First-principles data

MACE-MPA-0 (machine-learned potential) run on SnSiO4 (C2), +1% uniaxial strain along [010] finished: volume = 19 Å³ per atom
PBE run on ordered Sc0.5Ga0.5N (No. 123), +0.8% [110] uniaxial strain finished: volume = 11 Å³ per atom
Tersoff (force field) run on moissanite-6H (SiC), input structure in space group P63mc finished: volume = 10 Å³ per atom; vs lab value: volume = 10.36 Å³/atom (6-layer polytype, diffraction)
MACE-MPA-0 (machine-learned potential) run on YLuTa2O8 (No. 5), +2.4% (001) biaxial strain finished: volume = 13 Å³ per atom